Calculated properties

1. Ga2Ti4GeC in P-3m1: LAK electronic density of states near the Fermi level (within about 0.2 eV) 0.606 states/eV per atom
2. YbMn2Ge2 in I4/mmm, +1.6% biaxial strain in the (001) plane: SCAN+rVV10 (remark: not the ground state; 4f moments left out) electronic density of states near the Fermi level (within about 0.2 eV) 0.422 states/eV per atom, DOS spin polarization near EF -10.12 %, maximum atom-resolved spin moment 3.885 Bohr magnetons [measured: unstrained YbMn2Ge2 (I4/mmm): ordered moment = 3.03 μB (powder, for Mn, 10 K, neutron diffraction)]
3. Mg5RhCu in P4/mmm, on the lattice of Mg5RhAg: AM05 electronic density of states near the Fermi level (within about 0.2 eV) 0.433 states/eV per atom, G_VRH 25.01 GPa, VRH Young's modulus 64.31 GPa, elastic constant C11 93.36 GPa, elastic constant C12 20.62 GPa, elastic constant C13 41.39 GPa
4. TiZrSe2Te2 in P3m1: HSE06+D3(BJ) electronic density of states near the Fermi level (within about 0.2 eV) 0.149 states/eV per atom
5. Zr5W4 in I4/mmm: PBEsol electronic density of states near the Fermi level (within about 0.2 eV) 1.108 states/eV per atom
6. NiNb in Pmma, +2.4% strain along [001], no Poisson relaxation: vdW-DF-C09 electronic density of states near the Fermi level (within about 0.2 eV) 1.092 states/eV per atom, Fermi velocity averaged over the Fermi surface 2.960 10⁵ m/s
7. RuNiAl3 in P3m1: HSE06 electronic density of states near the Fermi level (within about 0.2 eV) 0.504 states/eV per atom, G_VRH 64.87 GPa, VRH Young's modulus 169.8 GPa, elastic constant C11 222.9 GPa, elastic constant C12 97.13 GPa, elastic constant C13 101.9 GPa
8. CoRuMo in Amm2: PBEsol electronic density of states near the Fermi level (within about 0.2 eV) 0.989 states/eV per atom